Compound	Space group	Case	observed	Functional	Result
V3O	P4/nmm, #129	-	-	r2SCAN meta-GGA	formation energy per atom -1.14 eV atom⁻¹
LiCd15Ge15BiAs32	P-4, #81	-	-	HSEsol	calculated band gap 0.43 eV
Li2CdSiSe4	Pnma, #62	-	-	r2SCAN meta-GGA	crystal density 3.93 g/cc; decomposition energy (negative if stable) 33 meV atom⁻¹; E_coh per atom 3.32 eV atom⁻¹
MgTaN2	P63/mmc, #194	-	-	r2SCAN meta-GGA	G-modulus 168 GPa; elastic modulus 408 GPa
MnGa2AlO6	P-1, #2	-	-	HSE06 hybrid DFT	magnetization M 0.00 μB per atom
MgCoPt2	P4/mmm, #123	-	-	r2SCAN meta-GGA	calculated band gap 0.00 eV
ThCoGe	P63/mmc, #194	-	-	r2SCAN with spin-orbit coupling in second variation	magnetocrystalline anisotropy constant K (r2SCAN) -3.68 MJ/m³; r2SCAN MAE per magnetic atom -1.37 meV; r2SCAN m_orb at the site with the largest local moment 0.120 μ_B
BaPbAl4O2(BO3)4	P-1, #2	-	-	r2SCAN meta-GGA	formation energy per atom -2.83 eV atom⁻¹
Ta4AlC3 MAX phase	-	neutral vacant aluminum site, aluminum chemical potential at its upper limit	-	r2SCAN meta-GGA	formation enthalpy 1.91 eV
Sc2Co2NiSi	Cmcm	-	-	r2SCAN meta-GGA	atomic volume 13.7 Å3/atom
Hf5In2B8	P-6m2, #187	-	-	r2SCAN meta-GGA	atomic volume 12.6 Å3/atom
Fe2Pd7	C2/m	(010) surface	-	r2SCAN meta-GGA	work function 4.69 eV
CaGa	Pnma, #62	-	-	r2SCAN meta-GGA	atomic volume 26.1 Å3/atom
Ta4NbRe5	R-3m	-	-	r2SCAN meta-GGA	G-modulus 155 GPa; elastic modulus 396 GPa
KCuHfSe3	P21/m, #11	-	-	HSE06 hybrid DFT	atomic volume 25.3 Å3/atom
Ti2CuZnSi2	Pmn21, #31	(001) surface	-	r2SCAN meta-GGA	E_surf 1.93 J m-2
Ba2Bi	I4/mmm, #139	(101) surface	-	DFT (PBEsol)	E_surf 0.44 J m-2
Al2O3	R-3	-	Al2O3 (R-3c): volume 8.49 Å³/atom (298 K, diffraction)	r2SCAN meta-GGA	atomic volume 8.8 Å3/atom
NiSc6S6	R-3, #148	-	-	r2SCAN meta-GGA	crystal density 3.47 g/cc; decomposition energy (negative if stable) 96 meV atom⁻¹; E_coh per atom 5.46 eV atom⁻¹; total density of states (TDOS) at EF 0.32 per eV per atom
BiSiS3	R-3	-	-	r2SCAN+rVV10	atomic volume 24.3 Å3/atom
Th3UC4	Cmmm, #65	-	-	r2SCAN meta-GGA	G-modulus 71 GPa; elastic modulus 182 GPa
CsYbGaSe3	Cmcm, #63	(010) surface	-	r2SCAN meta-GGA	work function 1.08 eV
2H-stannic sulfide	-	-	-	r2SCAN+rVV10	interlayer sliding barrier 1.72 meV Å⁻²; sliding energy barrier (higher value if there are two interlayer gaps) 1.72 meV Å⁻²
Sc5O7	C2/m, #12	-	-	r2SCAN meta-GGA	total density of states (TDOS) at EF 0.117 per eV per atom